| compound | space group | theory | cell volume per atom [Å³ per atom] | experiment |
|---|---|---|---|---|
| tetragonal Sr2OS | No. 129 | r2SCAN+rVV10 | 23.4 | - |
| monoclinic In24CrAs7Te24 | No. 8 | r2SCAN+rVV10 | 33.1 | - |
| trigonal BaCu2SnS4 (copper barium tin sulfide) | No. 152 | r2SCAN meta-GGA | 23.1 | - |
| monoclinic Y3ZrN4 | No. 12 | r2SCAN meta-GGA | 13.8 | - |
| hexagonal BaAu5 | No. 191 | r2SCAN+rVV10 | 21.8 | volume = 21.23 Å³/atom (diffraction) |
| orthorhombic Nd2GaTe | No. 63 | r2SCAN meta-GGA | 29.4 | - |
| ScMnGe | Pnma | r2SCAN meta-GGA | 17.4 | - |
| orthorhombic Sr2HfS4 | No. 55 | HSE06 hybrid DFT | 25.0 | - |
| double perovskite Ba2CoWO6 | - | r2SCAN+U | 13.4 | volume = 13.30 Å³/atom (diffraction) |
| monoclinic Ti2WO6 | No. 14 | r2SCAN meta-GGA | 10.6 | - |
| monoclinic CuSbTe | No. 12 | optB86b-vdW | 27.6 | - |
| monoclinic La3Pt8Ga3 | No. 12 | r2SCAN+rVV10 | 19.3 | - |
| monoclinic lithium metazirconate | No. 15 | HSE06 hybrid DFT | 10.1 | - |
| monoclinic Li6Bi2O7 | No. 14 | r2SCAN meta-GGA | 11.6 | - |
| Mn6Co5Ge | P3m1 | r2SCAN meta-GGA | 11.9 | - |
| monoclinic ordered Zn2Sn0.125Si0.875O5 | No. 8 | r2SCAN meta-GGA | 13.8 | - |
| monoclinic Ti3N2 | No. 12 | r2SCAN meta-GGA | 11.2 | - |
| hexagonal Al3BC | No. 185 | r2SCAN meta-GGA | 12.1 | - |
| rhombohedral Bi3Te4 | No. 166 | rev-vdW-DF2 | 34.5 | - |
| hexagonal Ba3SrTa2O9 | No. 194 | HSE06 hybrid DFT | 16.6 | volume = 16.34 Å³/atom (diffraction) |
| rhombohedral Pr2NiIr3 | No. 166 | r2SCAN meta-GGA | 18.2 | - |
| cubic LaPd3Se4 | No. 223 | r2SCAN meta-GGA | 22.2 | - |
| Mg2MnWO6 | R3 | r2SCAN+U | 10.9 | - |
| monoclinic Ag8In8NTe15 | No. 5 | r2SCAN meta-GGA | 32.4 | - |